DFT results

PBEsol gives ScGe2 in Cmcm (+1% biaxial strain in the (001) plane) a calculated energy gap of 0.00 eV. As measured, unstrained ScGe2 (Cmcm) has a band gap of 0 eV (a metal, no gap).